Calculated properties

When ZrGaAl2 in I4/mmm (at a pressure of 20 GPa) is calculated with HSE (remark: without LO-TO splitting), the top optical phonon is 372 cm-1.
We ran HSE on Mg2Pb3 in R-3m (+3.6% shear deformation between [0001] and [11-20]) (remark: without LO-TO splitting) and found that its top optical phonon is 205 cm-1.
We ran GGA-PBEsol on Na2HgO2 in I4/mmm (-0.5% uniaxial strain along [100]) (remark: without LO-TO splitting) and found that its top optical phonon is 621 cm-1.
When In4Co4BiSb3 in P-43m (uniaxial [110] strain of +2%) is calculated with HSE (remark: without LO-TO splitting), the top optical phonon is 201 cm-1.
We ran MACE-MPA-0 (machine-learned potential) on TiNiGa in I4mm (remark: without LO-TO splitting) and found that its top optical phonon is 222 cm-1.
We ran rVV10 on Mo3SnS7Te in P3m1 (remark: without LO-TO splitting) and found that its top optical phonon is 415 cm-1.
When MgSnZn2Te4 in C2/m is calculated with PET-MAD-S 1.6 (machine-learned potential) (remark: without LO-TO splitting), the top optical phonon is 203 cm-1.
We ran r²SCAN on ordered Mg0.25Zn0.75S in C2/m (at the lattice parameters of MgCd3S4) (remark: without LO-TO splitting) and found that its top optical phonon is 289 cm-1.
We ran GGA-PBEsol on Cd2Pb2S3Se in Pmm2 (remark: without LO-TO splitting) and found that its top optical phonon is 254 cm-1.
We ran PET-OMat-S (machine-learned potential) on Rb2TeS2 in Cmc2_1 (remark: without LO-TO splitting) and found that its top optical phonon is 331 cm-1.
We ran BEEF-vdW on AgAl2AsSe2 in I-4m2 (remark: without LO-TO splitting) and found that its top optical phonon is 390 cm-1.
We ran GGA-PBEsol on CuSi2 in P4/mmm (remark: without LO-TO splitting) and found that its top optical phonon is 275 cm-1.
We ran GFN1-xTB (tight binding) on WSi5C6 in P3m1 (remark: without LO-TO splitting) and found that its top optical phonon is 785 cm-1.
We ran HSE on Au2Cu3 in I4/mmm (at a pressure of 3 GPa) (remark: without LO-TO splitting) and found that its top optical phonon is 205 cm-1.
When HfZrSn2Te8 in I-4m2 is calculated with GGA-PBEsol (remark: without LO-TO splitting), the top optical phonon is 212 cm-1.
We ran GGA-PBEsol on InSn in P4/mmm (at a pressure of 1 GPa) (remark: without LO-TO splitting) and found that its top optical phonon is 102 cm-1.
When SrO2 in C2/c (-0.75% biaxial strain in the (001) plane) is calculated with r²SCAN (remark: without LO-TO splitting), the top optical phonon is 896 cm-1. Measurements on unstrained SrO2 (I4/mmm) find a highest zone-centre phonon of 865 cm⁻¹ (powder, Raman).
We ran PET-MAD-S 1.6+D3(BJ) (machine-learned potential) on NaCuS in F-43m (remark: without LO-TO splitting) and found that its top optical phonon is 309 cm-1.
We ran LDA on Al2InGaAsSb3 in Amm2 (remark: without LO-TO splitting) and found that its top optical phonon is 328 cm-1.
We ran GGA-PBEsol on Hg2Ge2P3Sb in C2 (at the lattice parameters of Hg2Ge2P3As) (remark: without LO-TO splitting) and found that its top optical phonon is 388 cm-1.
When TaWV4 in Cmmm is calculated with r²SCAN (remark: without LO-TO splitting), the top optical phonon is 252 cm-1.
When Ag3As11 in Cm (ε_biax = +2% in the (001) plane) is calculated with r²SCAN (remark: without LO-TO splitting), the top optical phonon is 266 cm-1.
We ran GGA-PBEsol on CaZr2Ir2 in I4/mmm (ε_biax = -3% in the (001) plane) (remark: without LO-TO splitting) and found that its top optical phonon is 257 cm-1.
We ran SevenNet-l3i5 (machine-learned potential) on Mg2Rh in I4/mcm (remark: without LO-TO splitting) and found that its top optical phonon is 269 cm-1.
We ran r²SCAN on zircon ScVO4 (at a pressure of 4 GPa) (remark: without LO-TO splitting) and found that its top optical phonon is 960 cm-1. When ScVO4 (I41/amd) at ambient pressure is measured, the highest zone-centre phonon is 914.2 cm⁻¹ (powder, Raman).
We ran r²SCAN on KCuO2 in Cmcm (remark: without LO-TO splitting) and found that its top optical phonon is 685 cm-1.
We ran GGA-PBEsol on Pt3Mg in Pm-3m (remark: without LO-TO splitting) and found that its top optical phonon is 285 cm-1.
We ran GGA-PBEsol on Li2BiSbO4 in P2/m (remark: without LO-TO splitting) and found that its top optical phonon is 433 cm-1.
When Pt3Cd in Pm-3m (ε_biax = +0.8% in the (001) plane) is calculated with HSE (remark: without LO-TO splitting), the top optical phonon is 191 cm-1.
When TaP in I4_1md (ε_biax = +1.6% in the (001) plane) is calculated with MACE-MPA-0 (machine-learned potential) (remark: without LO-TO splitting), the top optical phonon is 329 cm-1. In experiments on unstrained TaP (I41md), the highest zone-centre phonon is 411 cm⁻¹ (single crystal, Raman at room temperature).
We ran GGA-PBEsol on CaCuP in P63/mmc (remark: without LO-TO splitting) and found that its top optical phonon is 309 cm-1.
When YScCu2O2Te2 in P4mm (at the lattice parameters of YScCu2O2Se2) is calculated with r2SCAN+D3(BJ)-ATM (remark: without LO-TO splitting), the top optical phonon is 564 cm-1.